Within PBE+U, LiCu2CoF7 [C2/c] is found to have a net magnetic moment μ of 0.46 μ_B/atom.
Experiment gives HfSrO3 (cubic perovskite, Pm-3m) a band gap of 6.1 eV. Within PBE0@PBE, orthorhombic HfSrO3 [Imma] is found to have a calculated E_gap of 6.49 eV.
Within r2SCAN meta-GGA, monoclinic LuYSi2O7 [C2] (at 6 GPa) is found to have a calculated lowest direct bandgap of 5.479 eV.
LiAg2BN2 [I4/mmm] was studied in DFT-LDA, where its N(E) within ~0.2 eV of EF equals 0.202 states/eV per atom.
L21 InAg2La (+2.25% biaxial strain in the (110) plane, other dimensions held) was studied in MACE-MPA-0 (machine-learned potential), where its energy difference ΔE with respect to the unstrained lattice equals 9.251 meV/atom and its average in-plane normal stress (+ tensile, − compressive) equals 2.557 GPa.
Within DFT (PBEsol), Ag9InGaBi [P3m1] is found to have a N(E) within ~0.4 eV of EF of 0.334 states/eV per atom.
Within DFT (PBEsol), AgGaOS [P3m1] is found to have a mean atomic volume of 16.3 Å^3/atom.
Experimentally, NbLaO4 (monoclinic fergusonite, C2/c) has a band gap of 4.35 eV (powder, UV-vis diffuse reflectance). orthorhombic NbLaO4 [Cmmm] was studied in RPBE, where its calculated lowest direct bandgap equals 2.457 eV.
Within DFT (PBE), tetragonal Au3Fe2 [I4/mmm] is found to have an E_form of 0.11 eV per atom.
orthorhombic Al2Nb2CN3 [Cmmm] was studied in PET-MAD-S 1.6 (machine-learned potential) (remark: without LO-TO splitting), where its ω_max(Γ) equals 763 cm-1.
In the lab, AgBr (Fm-3m) shows a density of 6.476 g/cm³ (rock salt, single crystal, 300 K, X-ray) and a = 5.775 Å. Within DFT (PBEsol), rock salt AgBr is found to have a mass per unit volume of 6.832 g/cm3, an average nearest-neighbor distance of 2.836 angstrom, an a-axis lattice constant of 5.673 angstrom and a ⟨d⟩ from the Br site to its 6 NNs of 2.836 angstrom.
Within DFT (PBE), orthorhombic AlCuTi2 [Pmmm] (remark: doubtful) is found to have an average band velocity magnitude at EF of 3.005 10⁵ m/s.